| Crystal | Space group | Case | Functional | Remark | Result | experiment |
|---|---|---|---|---|---|---|
| Tl-2201 (Tl-2201) | I4/mmm | - | r2SCAN | doubtful: it includes the strain energy of another functional's geometry | formation energy from the elements -1.62 eV atom⁻¹ | - |
| InAuTe | P63/mmc | - | PET-OMat-S (machine-learned potential) | - | lowest Γ-point phonon frequency excluding acoustic modes (imaginary reported as negative) -42.54 1/cm | - |
| Ru$_{5}$Co$_{3}$Ni$_{2}$ | Cmmm | - | PBE | - | magnetization M 0.37 μB/atom | - |
| CdMnSeTe | R3m | - | PET-OMat-S+D3(BJ) (machine-learned potential) | not the ground state | volume 29.2 Å³ per atom | - |
| Au$_{3}$Sb | Pmm2 | - | PBEsol | - | formation energy from the elements 0.07 eV atom⁻¹ | - |
| TiSnS$_{2}$Se$_{2}$ | - | freestanding sheet | PBE | doubtful | WF 5.80 eV | - |
| Lu$_{2}$GaScS$_{6}$ | P$\bar{6}$m2 | - | LDA | without LO-TO splitting | ω$_{max}$(Γ) 423 1/cm | - |
| Cs$_{2}$CuAsF$_{6}$ | P4/mmm | - | PBEsol | - | formation energy from the elements -2.09 eV atom⁻¹ | - |
| SnGe$_{3}$ | P6$_{3}$mc | +1% biaxial strain parallel to (0001) | r2SCAN | - | lowest Γ-point phonon frequency excluding acoustic modes (imaginary reported as negative) 41.73 1/cm | - |
| Sn2GeSi | C2/m | - | PET-OMat-S (machine-learned potential) | - | formation energy from the elements 0.10 eV atom⁻¹ | - |
| TiWAl$_{2}$ | Pmmm | - | PBE | - | density of states within about 0.2 eV of the Fermi energy 0.527 states/eV per atom; average Fermi velocity 4.150 10⁵ m/s | - |
| W$_{2}$SSe$_{3}$ | - | freestanding sheet, +1% in-plane uniaxial strain perpendicular to the shortest lattice vector | r2SCAN | - | lattice parameter a 3.275 Å; cell parameter along the b axis 5.737 Å; mean NN distance 2.475 Å; out-of-plane distance between the outermost atoms 3.369 Å; minimum first-shell coordination distance d$_{min}$ of S 2.415 Å; distance from sulfur to the furthest atom in its first coordination sphere 2.416 Å | - |
| Si$_{2}$O$_{3}$H$_{2}$ | R$\bar{3}$ | +2.4% axial strain in the [0001] direction | r2SCAN+D3(BJ) | - | lattice parameter a 8.810 Å; cell parameter along the c axis 15.12 Å; crystal density 2.082 g cm⁻³; mean NN distance 1.527 Å; minimum first-shell coordination distance d$_{min}$ of Si 1.453 Å; distance from silicon to the furthest atom in its first coordination sphere 1.625 Å | unstrained Si2O3H2 (R-3): density = 1.88 g/cm³ (293 K); unstrained Si2O3H2 (R-3): a = 9.053, c = 15.149 Å (29 K, diffraction) |
| Sn3ReS8 | P-6m2 | on the lattice of Mo3ReS8 | WC | - | magnetization M 0.00 μB/atom | - |
| MgTaNbO$_{6}$ | P$\bar{4}$2$_{1}$m | - | PBEsol | - | volume 11.4 Å³ per atom | - |
| Sb$_{2}$Te$_{2}$ClI | P3m1 | - | PET-OMAD-S+D3(BJ) (machine-learned potential) | - | lowest Γ-point phonon frequency excluding acoustic modes (imaginary reported as negative) 26.66 1/cm | - |
| V$_{2}$CN | P4/mmm | -2.4% biaxial strain parallel to (110) | LDA | - | volume 8.2 Å³ per atom | - |
| GeSi$_{2}$O$_{6}$ | C2 | +2.4% axial strain in the [001] direction | GW (G0W0@PBEsol) | - | calculated band gap 7.79 eV | - |
| PtCoB2 | P21/m | - | SCAN | doubtful: it includes the strain energy of another functional's geometry | formation energy from the elements -0.10 eV atom⁻¹ | - |
| NiZnO$_{2}$ | R$\bar{3}$m | - | rev-vdW-DF2 | - | calculated band gap 0.00 eV | - |
| Pb$_{2}$ZrRuO$_{6}$ | P4/mmm | - | PBE | - | magnetization M 0.17 μB/atom | - |
| Ti$_{3}$Nb$_{2}$N$_{5}$ | Immm | - | r2SCAN | - | calculated band gap 0.00 eV | - |
| HfZrGeSiO$_{8}$ | I$\bar{4}$ | -0.8% biaxial strain parallel to (001) | HSE06@PBE | - | calculated E$_{g}$ (direct) 6.404 eV | - |
| Ca2ZrHfO6 | P4/mmm | - | HSEsol | - | calculated band gap 4.91 eV | - |
| FeCoPtNi | Pmmm | - | optB88-vdW | - | magnetization M 1.36 μB/atom | Fe0.25Co0.25Ni0.25Pt0.25 (alloy, Fm-3m): saturation moment per atom = 1.464 μB (magnetization isotherm at 50 K) |
| Mo$_{2}$S$_{2}$SeTe | P3m1 | - | PBE+D3(BJ) | - | lattice parameter a 3.259 Å; cell parameter along the c axis 12.62 Å; crystal density 6.619 g cm⁻³; mean NN distance 2.499 Å | - |
| Ba2TiPbO6 | P4/mmm | - | PBE | - | formation energy from the elements -2.34 eV atom⁻¹ | - |
| ScAlN2 | P-3m1 | - | HSE06 | - | calculated E$_{g}$ (direct) 2.493 eV | - |
| Cd5HgSe3Te3 | Cm | +0.5% uniaxial strain along [100] | CHGNet 0.3.0 (machine-learned potential) | - | volume 33.2 Å³ per atom | - |
| ReO3-type tungsten trioxide | - | +0.75% biaxial strain parallel to (001) | HSE06@PBE | - | calculated band gap 2.14 eV | unstrained WO3 (P21/c): band gap = 2.8 eV (approximate) |
| IrCoSi$_{4}$ | P4/mmm | - | r2SCAN+rVV10 | - | calculated band gap 0.00 eV | - |
| GaHO$_{2}$ | - | freestanding sheet | PBE | without LO-TO splitting | ω$_{max}$(Γ) 2001 1/cm | - |